{"formula": "alpha-Si3N4", "case": "carbon substituting for nitrogen (C_N) (site 2 of 4), 1 in 16", "experimental value": "undoped Si3N4 (P31c): optical gap = 5.6 eV (powder, diffuse reflectance edge)", "xc": "B3LYP", "theoretical maximum gap around the Fermi energy [eV]": 3.889, "theoretical E_gap (HOMO-LUMO) [eV]": 0.000}
{"formula": "AlTaO4", "sg": "Pbcn", "case": "neutral H interstitial, 48-atom cell", "xc": "PBEsol", "theoretical maximum gap around the Fermi energy [eV]": 3.408, "theoretical E_gap (HOMO-LUMO) [eV]": 0.000}
{"formula": "Zn2SeTe", "sg": "P3m1, no. 156", "case": "neutral tellurium vacancy (V_Te) (site 1 of 3), 36-atom cell", "experimental value": "undoped ZnSe0.5Te0.5 (alloy, F-43m): band gap = 2.12 eV", "xc": "HSE06@PBE", "theoretical maximum gap around the Fermi energy [eV]": 1.181, "theoretical E_gap (HOMO-LUMO) [eV]": 1.181}
{"formula": "W4S3O5", "case": "sheet", "xc": "PBE", "theoretical maximum gap around the Fermi energy [eV]": 1.441, "theoretical E_gap (HOMO-LUMO) [eV]": 1.441}
{"formula": "lithium niobium bismuth oxide Li2NbBiO6", "sg": "R-3, no. 148", "xc": "r²SCAN0", "theoretical maximum gap around the Fermi energy [eV]": 3.631, "theoretical E_gap (HOMO-LUMO) [eV]": 3.631}
{"formula": "cubic AlF3", "case": "neutral fluorine vacancy (V_F), 32-atom cell", "experimental value": "undoped AlF3 (R-3c): band gap = 11.0 eV (approximate value)", "xc": "HSE06@PBE", "theoretical maximum gap around the Fermi energy [eV]": 6.186, "theoretical E_gap (HOMO-LUMO) [eV]": 2.303, "largest atomic spin magnetic moment [μB]": 0.096}
{"formula": "beryllium chloride BeCl2", "sg": "C2/c, no. 15", "xc": "HSE06@PBE", "theoretical maximum gap around the Fermi energy [eV]": 7.873, "theoretical E_gap (HOMO-LUMO) [eV]": 7.873}
{"formula": "cadmium gallium tantalum phosphide Cd2GaTaP4", "sg": "Pmm2, no. 25", "case": "neutral gallium antisite on the tantalum site (Ga_Ta), 32-atom cell", "xc": "PBE", "theoretical maximum gap around the Fermi energy [eV]": 0.356, "theoretical E_gap (HOMO-LUMO) [eV]": 0.000}